Computed values

Crystal	Symmetry	Case	Method	Remark	B_0 [GPa]	observed
Cu	-	-	revPBE	-	127	bulk modulus = 140 GPa (cold-drawn)
ZnSiN2	P-6m2	-	PET-OMAD-S (machine-learned potential)	-	211	-
Pb3SnTe4	Pm-3m, No. 221	-	GFN1-xTB (tight binding)	-	101	-
ClNa	-	-	LDA	-	32	bulk modulus = 24 GPa (ClNa structure, 298 K, adiabatic)
NbAs	I41md	on the lattice of NbP	SevenNet-l3i5 (machine-learned potential)	-	284	NbAs (tetragonal, I41md): bulk modulus = 179.6 GPa (powder, 300 K, high-pressure XRD)
HgO2Sb	R-3m, No. 166	-	PBEsol	doubtful: it relaxed to a cell whose proportions differ from the given one's by over 8%	32	-
PbS5Sn4	I4/mmm, No. 139	-	PET-OMAD-S (machine-learned potential)	-	60	-
CNNbZr	P4/mmm, No. 123	-	PBEsol	-	290	-